Calculated properties

With DFT-LDA, we obtain for Zn3SSeTe (space group Cm) a calculated electronic band gap of 1.07 eV. Calculations on CdZnS2 (space group Pmn21) with GGA-PBEsol yield a cell volume per atom of 21.8 Å3/atom. With HSE06 hybrid DFT, we obtain for manganese aluminum (space group Pm-3m) (ε_biax = +0.8% in the (110) plane) an average DOS within approximately ±0.2 eV of the Fermi level of 0.316 states/eV per atom, an electron spin polarization in an energy window around EF of -56.80 %, a highest spin magnetic moment among all atomic sites of 3.921 μ_B, a strain energy Es of 1.485 meV per atom and an average of the two in-plane principal stresses (tension taken as positive) of 1.993 GPa. In experiments on unstrained MnAl (τ, P4/mmm), the ordered moment is 1.94 μB (for Mn). Calculations on zinc-blende indium nitride (ε_biax = -1.5% in the (110) plane) with GFN1-xTB (tight binding) yield a cell volume per atom of 17.1 Å3/atom. Measurements on unstrained InN (P63mc) find a volume of 15.39 Å³/atom (diffraction). With WC, we obtain for Rb2LaAgI6 (space group P-3m1) a calculated direct gap Eg,dir of 2.414 eV. Calculations on Rb4ClBr3 (space group Pm-3m) with r²SCAN+SOC yield a heat of formation of -2.11 eV/atom. With SOGGA, we obtain for RbK3AuICl2 (space group Pm) (remark: doubtful: it includes the strain energy of another functional's geometry) an enthalpy of mixing ΔH_mix from the P2/m end members Rb4AuICl2 and K4AuICl2 of 3.717 meV per atom. Calculations on ordered YSi0.75Ge0.25 (space group Cm) with revTPSS (remark: doubtful: it includes the strain energy of another functional's geometry) yield an enthalpy of mixing ΔH_mix from the Cmcm end members YSi and YGe of 3.756 meV per atom. Calculations on BaMgCu2 (space group R-3m) with HSE06 hybrid DFT yield a heat of formation of -0.08 eV/atom. With GGA-PBEsol, we obtain for Mg2Rh4GaSi (space group P4/mmm) an average DOS within approximately ±0.2 eV of the Fermi level of 0.183 states/eV per atom, a GH of 95.82 GPa, a polycrystalline Young's modulus (Hill) of 245.6 GPa, an elastic tensor component C11 of 316.8 GPa, an elastic tensor component C12 of 125.0 GPa and an elastic tensor component C13 of 123.4 GPa. With rev-vdW-DF2, we obtain for InCdBiBr4Cl2 (space group C2) a calculated electronic band gap of 2.78 eV. Calculations on SnSi6C (space group P-42m) (-2.4% biaxial strain in the (001) plane) with HSE06 hybrid DFT yield a calculated electronic band gap of 0.00 eV. With rVV10, we obtain for ordered SnS0.5Te0.5 (space group Pmn2_1) a cell volume per atom of 30.3 Å3/atom. With GGA-PBEsol, we obtain for Sc2InAlN4 (space group Pm) (+1.5% biaxial strain in the (010) plane) a calculated electronic band gap of 1.83 eV. Calculations on BaAgAu2Zn (space group I-4m2) with optB86b-vdW yield a heat of formation of -0.43 eV/atom. Calculations on cobalt disilicide (space group I4/mcm) (1.5 GPa) with r2SCAN meta-GGA yield a lowest optical-branch frequency at the BZ center (negative for an imaginary mode) of 180.8 1/cm. With WC, we obtain for Ba2Au2Zn (space group Immm) (remark: doubtful: it includes the strain energy of another functional's geometry) a heat of formation of -0.55 eV/atom. With optB86b-vdW, we obtain for Zr2RhHg (space group P4/mmm) (remark: doubtful: it relaxed to a cell whose proportions differ from the given one's by over 8%) a heat of formation of -0.47 eV/atom. Calculations on In5GaAs2Sb4 (space group P3m1) with PET-OMat-S (machine-learned potential) yield a heat of formation of -0.12 eV/atom. Calculations on Sc3PdNi2 (space group P4/mmm) with GGA-PBEsol yield a B0 of 121 GPa. With SOGGA, we obtain for BeHg4STe4 (space group Imm2) a cell volume per atom of 29.4 Å3/atom. With GGA-PBEsol, we obtain for TaIrSi (space group F-43m) a cell volume per atom of 17.1 Å3/atom. In the lab, TaIrSi (Pnma) shows a volume of 14.64 Å³/atom (diffraction). With HSE06 hybrid DFT, we obtain for ScNi4Ga (space group Cmmm) an average DOS within approximately ±0.2 eV of the Fermi level of 0.358 states/eV per atom, a GH of 69.55 GPa, a polycrystalline Young's modulus (Hill) of 182.2 GPa, a ν (Hill average) of 0.309, a polycrystalline P-wave velocity of 5.839 km/s and a vt (polycrystal) of 3.067 km/s. With r²SCAN-L, we obtain for MgHf2Ti (space group P4/mmm) an average DOS within approximately ±0.2 eV of the Fermi level of 0.974 states/eV per atom and an average vF of 2.636 10⁵ m/s.